DFT results

We ran DFT (r2SCAN) on ReW$_3$O$_{12}$ in No. 8 (pressure: 5 GPa) and found that its lattice parameter a is 10.66 Å, its lattice parameter b is 10.68 Å, its calculated density is 7.161 g/cm³ and its Re-site bond length averaged over the 6 nearest neighbours is 1.879 Å.

We ran PET-OMAD-S (machine-learned potential) on Mg2Cd4Se3Te3 in P3m1 and found that its enthalpy of formation is -0.63 eV per atom.

When α-GeTe is calculated with DFT (PBEsol), the V/N is 26.0 Å³/atom. Measurements on GeTe (Fm-3m) find a volume of 27.16 Å³/atom (diffraction).

We ran r²SCAN0 on AlBN2 in Amm2 (at 2 GPa) and found that its theoretical VBM–CBM gap is 4.45 eV.

We ran DFT (PBEsol) on YSc$_5$N$_6$ in No. 12 (uniaxial [100] strain of +3%) and found that its V/N is 11.9 Å³/atom.

When KRbAl2Ge2O8 in P3 (+3% biaxial strain in the (0001) plane) is calculated with SevenNet-0 (machine-learned potential), the V/N is 17.2 Å³/atom.

When MgCd2ZnO4 in P3m1 (-2.4% biaxial strain in the (10-10) plane) is calculated with hybrid DFT (HSE06), the theoretical smallest direct gap is 1.478 eV.

When Hg2Zn3SeTe4 in Imm2 (-3% biaxial strain in the (001) plane) is calculated with DFT (PBE), the avg. in-plane stress (+ = tension) is -1.662 GPa.

When Pd is calculated with DFT (r2SCAN), the mean density of states in a window of roughly ±0.2 eV centred on E$_F$ is 2.045 states/eV per atom, the average v$_F$ is 2.923 10⁵ m/s, the polycrystalline shear modulus in the Voigt-Reuss-Hill approximation is 40.32 GPa, the Young's modulus E in the Hill approximation is 112.8 GPa, the c$_{11}$ is 213.0 GPa and the c$_{12}$ is 170.5 GPa. When it is measured, the shear modulus is 46.1 GPa (fcc), the Young's modulus is 113 GPa (fcc), the C11 is 227.1 GPa (fcc, 298 K) and the C12 is 176.1 GPa (0 K, adiabatic).

When Ga$_2$YLuO$_6$ in No. 123 is calculated with HSE06@PBE, the theoretical VBM–CBM gap is 4.67 eV.

When CsLiZnF4 in P4/mmm (at 6 GPa) is calculated with PBE+D3, the electron effective mass is 0.53 m_e.

We ran DFT (PBE) on ordered InTe$_{0.5}$S$_{0.5}$ in No. 69 (remark: doubtful: it includes the strain energy of another functional's geometry) and found that its enthalpy of formation is -0.29 eV per atom.

We ran DFT (r2SCAN) on CoNiCuIn in F-43m (remark: doubtful: it includes the strain energy of another functional's geometry) and found that its enthalpy of formation is 0.24 eV per atom.

We ran WC on Ti$_2$HfO$_6$ in No. 5 and found that its theoretical smallest direct gap is 3.924 eV.

When a freestanding sheet of MoSSe is calculated with DFT (PBEsol) (remark: doubtful), the ionization potential is 5.31 eV.

When AlGaNSb in No. 156 is calculated with PET-MAD-S 1.6 (machine-learned potential), the V/N is 18.7 Å³/atom.